First-principles data

crystal  symmetry  case  theory  remark  result  experimental value
tetragonal V-Au-Al compound V2AuAl  I4/mmm, no. 139  -  rSCAN  -  volume 14.3 Å³ per atom  -
tetragonal Ba-Au-Al-Sn compound BaAu2AlSn  P4/nmm, no. 129  under 1.5 GPa  TM  -  volume 23.3 Å³ per atom  -
WTaTe4  Cmm2  -  MACE-MPA-0 (machine-learned potential)  doubtful: it includes the strain energy of another functional's geometry  formation energy -0.22 eV per atom  -
orthorhombic Mn-Fe-Pb compound Mn2FePb3  Cmmm, no. 65  -  GGA-PBEsol  without LO-TO splitting  highest zone-center phonon frequency 246 cm⁻¹  -
tetragonal C5Hf2Si3  I-4m2, no. 119  -  r²SCAN  -  density of states within about 0.2 eV of the Fermi level 0.051 states/eV per atom  -
hexagonal ZrTe (zirconium monotelluride)  P-6m2, no. 187  -1.5% uniaxial strain parallel to [1-100]  AM05  -  density of states within about 0.2 eV of the Fermi level 0.164 states/eV per atom; mean Fermi velocity 2.908 10⁵ m/s  -
monoclinic C4H3Cl2NS  P21/c, no. 14  under 3 GPa  PET-OMAD-S+D3(BJ) (machine-learned potential)  -  volume 11.5 Å³ per atom  C4H3Cl2NS (P21/c) at ambient pressure: volume 15.05 Å³/atom (293 K, diffraction)
tetragonal Ti-W-Al compound Ti2WAl2  P4/mbm, no. 127  -  PET-MAD-S 1.6 (machine-learned potential)  -  volume 15.7 Å³ per atom  -
hexagonal CNaO5Pu  P63/mmc, no. 194  -  r²SCAN  -  calculated band gap 2.02 eV  -
cubic Cu-Tl compound Cu7Tl  Fm-3m, no. 225  -  GFN1-xTB (tight binding)  -  volume 15.7 Å³ per atom  -
monoclinic AgVO3 (silver vanadium trioxide)  C2/m, no. 12  lattice parameters set to AgTaO3 values  GGA-PBEsol  -  onset of strong absorption (10 per μm) 2.237 eV; refractive index at 589 nm 3.214; extinction coefficient at 589 nm 0.262; refractive index at 193 nm 1.722  -
monoclinic calcium palladium germanide CaPdGe  P21/c, no. 14  -  GGA-PBEsol  -  mean distance from the Ge site to its 4 nearest neighbours 2.546 Å  -
rhombohedral Y-Co-Pd compound Y3Co7Pd2  R-3m, no. 166  -  HSE  -  calculated band gap 0.00 eV  -
hexagonal Ni-Co-In compound Ni2Co3In3  P-62m, no. 189  -  PET-OMat-S (machine-learned potential)  -  volume 15.4 Å³ per atom  -
cubic calcium aluminum niobium oxide Ca2AlNbO6  Fm-3m, no. 225  -  GGA-PBEsol  -  mean electron effective mass 0.79 electron masses  -
gamma-GaSe  R3m  +1% uniaxial strain along [11-20]  HLE17  -  hole mass (harmonic mean over directions) 0.453 m_e  GaSe (phase not stated): hole mass 0.5 m_e (density-of-states, approximate value, p-type, Hall constant)